At the RPBE level, Ag$_{4}$Se$_{3}$ in R$\bar{3}$m, rhombohedral (remark: doubtful: it includes the strain energy of another functional's geometry) shows a formation energy from the elements of 0.10 eV atom⁻¹.
According to rev-vdW-DF2, PbMg$_{3}$O$_{4}$ in I4mm, tetragonal has a CBM effective mass of 0.30 m_e.
According to rVV10, NbYO$_{4}$ in P$\bar{4}$m2, tetragonal (at 2 GPa) (remark: doubtful) has a CBM effective mass of 0.63 m_e.
At the MS2 level, ZrGe$_{2}$SiO$_{8}$ in Imm2, orthorhombic (at 4 GPa) shows a theoretical band gap of 2.53 eV.
According to MACE-MPA-0 (machine-learned potential), Al$_{4}$O$_{5}$ in Cmcm, orthorhombic (at 2.5 GPa) has an atomic volume of 10.6 Å^3/atom.
At the PBEsol level, NiMnCoFe in Pmmm, orthorhombic (on the lattice of FeCoPtNi) shows a net spin moment of 1.87 μ_B/atom. Measurements on unstrained NiMnCoFe (fcc, Fm-3m) find a saturation moment per atom of 0.19 μB (as-cast, not at 0 K).
According to r2SCAN, In4GaPSb4 in Cm (-2% biaxial strain in the (010) plane) has a strain energy of 8.118 meV per atom and an average in-plane stress (σ$_{xx}$ + σ$_{yy}$)/2 (tensile > 0) of -2.069 GPa.
At the PBE level, Ba2Hf2Se3Te3 in P-6m2 (at 2 GPa) shows a theoretical band gap of 0.00 eV.
At the PBEsol level, ZrBeCTe in R3m, rhombohedral shows a mean density of states in a window of roughly ±0.2 eV centred on E$_{F}$ of 0.697 states/eV per atom and an average v$_{F}$ of 3.769 10⁵ m/s.
At the LDA level, B2NSb in P-6m2 shows a formation energy from the elements of 1.51 eV atom⁻¹.
According to PBE, EuCO3 in R3m (at 12 GPa) has a largest local magnetic moment (spin contribution) of 6.635 Bohr magnetons.
At the PBEsol level, Bi$_{2}$O$_{2}$Se in I4/mmm, tetragonal shows a cell length a of 3.874 angstrom, a cell parameter along the c axis of 12.15 angstrom, a mass per unit volume of 9.635 g/cm^3, a ⟨d$_{NN}$⟩ of 2.504 angstrom, a shortest Se–neighbor distance in the first coordination shell of 3.261 angstrom and a distance from Se to its farthest first-shell neighbor of 3.874 angstrom. Experiment gives it a = 3.88, c = 12.16 Å (tetragonal layered).
At the MACE-MPA-0 (machine-learned potential) level, L10 NiFe shows a wavenumber of the lowest-lying optical phonon at the Brillouin zone centre (negative if imaginary) of 167.7 cm-1.
At the PET-OMAD-S+D3(BJ) (machine-learned potential) level, InAlSb2 in P3m1 (+1% biaxial strain in the (0001) plane, other dimensions held) (remark: without LO-TO splitting) shows a highest Γ-point phonon frequency of 303 cm-1.
According to rev-vdW-DF2, Cr$_{2}$Se$_{2}$Te in R3m, rhombohedral has a net spin moment of 1.20 μ_B/atom.
At the PBEsol level, hexagonal La2O3 in P-3m1 (+3% biaxial strain in the (0001) plane) shows a theoretical minimum vertical band gap of 3.882 eV. When La2O3 (C-form, Ia-3) is measured, the optical gap is 5.6 eV (film, onset of strong absorption, UV absorption edge).